Computed values

formula & symmetry & case & functional & remark & result & measured \\
\hline
Au2PBi & I-42d & - & DFT (PBEsol) & - & mean atomic volume 23.4 A^3/atom & - \\
AgAuY & I4mm & - & HSE06 hybrid DFT & - & computed energy gap 0.00 eV & - \\
Mo2P3 & C2/m & - & HSE06 hybrid DFT & - & formation energy per atom -0.56 eV per atom & - \\
InSn2AgTe4 & P2/m & - & DFT (PBEsol) & - & mean atomic volume 28.1 A^3/atom & - \\
Mo5Co & C2/m & - & r2SCAN meta-GGA & - & calculated density 10.01 g/cc; avg. NN distance rNN 2.598 Å; lattice parameter a 9.126 Å; lattice parameter b 2.657 Å; c-axis length 8.320 Å; conventional-cell β 117.6 degrees & - \\
Zr4HfN5 & I4/mmm & +2.4% (001) biaxial strain, out-of-plane dimension fixed & LAK & - & density of states N(E) averaged over approximately EF ± 0.2 eV 0.341 states/eV per atom & - \\
MgSiO3 & P2_1/c & +2% (100) biaxial strain & r2SCAN meta-GGA & - & conduction-band effective mass 0.44 m₀ & - \\
Ti3Cu2In3 & P-62m & +0.8% biaxial strain in the (0001) plane & rVV10 & - & density of states N(E) averaged over approximately EF ± 0.2 eV 0.896 states/eV per atom; spin polarization near EF -11.11 %; largest local magnetic moment (spin contribution) 0.079 μ_B; strain-induced change in total energy 1.086 meV atom⁻¹; mean biaxial stress (tension positive) 1.185 GPa & - \\
CuIrRuNb & Pmmm & +2.4% (001) biaxial strain & r2SCAN meta-GGA & - & longest Nb–neighbour distance in the first coordination sphere 2.801 Å; ε⊥ (normal to the (001) plane) -2.452 % & - \\
In2CuNi2 & P3m1 & - & PET-OMat-S (machine-learned potential) & - & mean atomic volume 16.4 A^3/atom & - \\
ZnSe & Fm-3m & at 8 GPa & PET-MAD-S 1.6 (machine-learned potential) & - & mean atomic volume 17.2 A^3/atom & ZnSe (F-43m) at ambient pressure: volume 22.55 Å³/atom (diffraction) \\
H4PbPCl3 & R3 & - & HSE06 hybrid DFT & - & computed energy gap 2.68 eV & - \\
K2Au2ZrTe4 & C222 & - & r²SCANh & - & computed energy gap 1.17 eV & - \\
SrSb4O6Br2 & I4/mmm & +1.5% (001) biaxial strain, out-of-plane dimension fixed & r²SCAN+D3(BJ)-ATM & - & strain-induced change in total energy 5.464 meV atom⁻¹; mean biaxial stress (tension positive) 3.149 GPa & - \\
permingeatite (Cu3SbSe4) & - & - & DFT (PBEsol) & - & density of states N(E) averaged over approximately EF ± 0.2 eV 0.326 states/eV per atom & - \\
Ta3ZrW2C3 & P3m1 & - & WC & - & density of states N(E) averaged over approximately EF ± 0.2 eV 0.461 states/eV per atom & - \\
C10H8Br2Cl2N2Pd & P-1 & at 2 GPa & PBEsol+DMFT & - & largest local d moment surviving at long times in the paramagnet 0.024 μ_B; highest instantaneous on-site magnetic moment of the d electrons 0.835 μ_B & - \\
Ga2Y6N & Fm-3m & - & MACE-MPA-0 (machine-learned potential) & - & lowest optical-branch frequency at the BZ center (negative for an imaginary mode) 15.93 1/cm & - \\
Cd3STe2 & Imm2 & - & PET-OMat-S (machine-learned potential) & - & bulk modulus B 40 GPa & - \\
Ni2SnSb & P-6m2 & - & DFT (PBEsol) & - & mean atomic volume 16.7 A^3/atom & - \\
CaAu2 & P6/mmm & - & HSE12s & doubtful & average Fermi velocity 10.42 10⁵ m/s & - \\
ZrHf2GeO8 & Pm & - & DFT (PBEsol) & - & calculated density 4.681 g/cc; avg. NN distance rNN 1.903 Å; lattice parameter a 6.300 Å; lattice parameter b 3.919 Å; c-axis length 9.322 Å; conventional-cell β 90.02 degrees & - \\
Ni3Sb & Pm-3m & - & WC & - & computed energy gap 0.00 eV & - \\
Hf3Si & Pmmn & - & HSE06 hybrid DFT & - & density of states N(E) averaged over approximately EF ± 0.2 eV 0.374 states/eV per atom & - \\
MgCl2 & - & free-standing 2D crystal, in-plane strain: -0.5%, biaxial & evGW0@r²SCAN & doubtful & computed energy gap 10.32 eV & - \\
InSb & Cmcm & at 2 GPa & r2SCAN meta-GGA & - & mean atomic volume 27.1 A^3/atom & InSb (F-43m) at ambient pressure: volume 33.85 Å³/atom (diffraction) \\
SrSiTaVO8 & P3 & - & mBEEF & - & formation energy per atom -2.92 eV per atom & - \\
Ba2PtNiSb2 & P-6m2 & - & DFT (PBEsol) & - & lattice parameter a 4.465 Å; c-axis length 9.761 Å; calculated density 7.606 g/cc; avg. NN distance rNN 2.898 Å & - \\
Ca9Te2SeC9 & P-62m & - & DD-PBE0 & - & computed minimum direct energy gap 2.247 eV & - \\
Mg2YAsO6 & R3 & R3 order with 54% unlike pairs & r2SCAN meta-GGA & - & mean atomic volume 10.5 A^3/atom & - \\
Ga2Co2Ge & P-3m1 & - & r2SCAN meta-GGA & - & mean atomic volume 13.3 A^3/atom & - \\
C10H9BrClNO2 & P2_1 & at 4 GPa & r²SCAN+rVV10+SOC & - & orientationally averaged effective hole mass (harmonic average) 2.751 m₀ & - \\